Simulation summary

r²SCAN run on Bi2Pd (space group I4/mmm) finished: lowest optical-branch frequency at the BZ center (negative for an imaginary mode) = 36.08 1/cm
GGA-PBEsol run on In2ZnTe4 (space group P-42m) (remark: doubtful) finished: low-frequency dielectric constant = 13.9
r²SCAN run on KRbCs2H4 (space group P4/mmm) finished: ⟨ε∞⟩ = 2.745, mean long-wavelength refractive index = 1.657, signed birefringence (nε − nω) = -0.010
LDA run on 3R-MoS2, uniaxial [11-20] strain of +1.5% finished: mean atomic volume = 17.1 Å^3/atom; vs experiment: unstrained MoS2 (R3m): volume = 17.73 Å³/atom (diffraction)
LDA run on PbAu3Sr2 (space group R-3m) finished: electronic DOS in a window of about ±0.2 eV centered on the Fermi energy = 0.446 states/eV per atom
GGA-PBEsol run on BiLi2RbBr5Cl (space group P1) finished: polycrystalline shear modulus in the Voigt-Reuss-Hill approximation = 6.51 GPa, Young's modulus (Voigt–Reuss–Hill average) = 16.68 GPa, maximum zone-centre vibrational frequency of the computational cell = 266.7 1/cm, RbLi2BiCl6–RbLi2BiBr6 mixing energy (R-3 endmembers as reference) = 0.267 meV per atom, VRH Poisson's ratio = 0.282, polycrystalline P-wave velocity = 2.400 km s⁻¹
WC run on GaIn4P3As2 (space group Imm2) (remark: doubtful: the gap is so narrow that the bands may be inverted) finished: electron effective mass m* = 0.02 m0
GGA-PBEsol run on Zn4Hg2S5Se (space group R3m), +2% biaxial strain in (0001), no Poisson relaxation (remark: without LO-TO splitting) finished: highest phonon wavenumber at q = 0 (without LO–TO splitting) = 317 1/cm
r2SCAN+D3(BJ) run on wurtzite BeO (space group P6_3mc), uniaxial [1-100] strain of +2% (remark: without LO-TO splitting) finished: highest phonon wavenumber at q = 0 (without LO–TO splitting) = 895 1/cm; vs experiment: unstrained BeO (bromellite, P63mc): highest zone-centre phonon = 1097 cm⁻¹ (Raman)
HSE run on SnCd2O4 (space group Pbam), +3.6% shear, axes [001] and [010] finished: lowest optical-branch frequency at the BZ center (negative for an imaginary mode) = 76.16 1/cm
HSE run on Au2Cs3I (space group Immm), uniaxial [001] strain of -1% finished: mean atomic volume = 54.6 Å^3/atom
GGA-PBEsol run on CdMg2N2 (space group I4/mmm) finished: electronic DOS in a window of about ±0.2 eV centered on the Fermi energy = 0.231 states/eV per atom